DFT results

According to r²SCAN, Ti3Co13 in P-6m2 (at p = 16 GPa) (remark: doubtful) has a cell volume per atom of 11 Å³/atom.
According to r²SCAN, Au4In3Sb in Pmmm has a cell volume per atom of 23 Å³/atom.
At the MS1 level, Pb2FeSbO6 in Fm-3m (remark: not the ground state; doubtful: the cell isn't fully relaxed) shows a cell volume per atom of 13 Å³/atom.
At the HSE level, Ta2W3Nb2 in R-3m shows a cell volume per atom of 17 Å³/atom.
At the PET-MAD-S 1.6 (machine-learned potential) level, Pd2Pt6Si in Immm (-1.5% uniaxial strain along [010]) shows a cell volume per atom of 15 Å³/atom.
According to GGA-PBEsol, FeCo2PtN in P4/mmm (at p = 6 GPa) has a cell volume per atom of 10 Å³/atom.
According to PET-OMat-S (machine-learned potential), Al6PSb5 in Pmmm (at p = 4.5 GPa) has a cell volume per atom of 20 Å³/atom.
At the CHGNet 0.3.0 (machine-learned potential) level, Sr3PbSn2O9 in P-3m1 (at 8 GPa) shows a cell volume per atom of 14 Å³/atom.
At the HSE06+D3 level, CF5NS2 in P-1 (at p = 6 GPa) shows a cell volume per atom of 12 Å³/atom. As measured, CF5NS2 (P-1) at ambient pressure has a volume of 15.72 Å³/atom (diffraction).
According to r²SCAN, Mg2CdZnTe4 in Pm has a cell volume per atom of 33 Å³/atom.
At the PBEsol+D3(BJ) level, germanium disulfide in I-42d ((100) plane strained biaxially by -1%) shows a cell volume per atom of 21 Å³/atom. Experimentally, unstrained GeS2 (I-42d) has a volume of 22.88 Å³/atom (diffraction).
According to GGA-PBEsol, MgPb3S4 in R-3m has a cell volume per atom of 24 Å³/atom.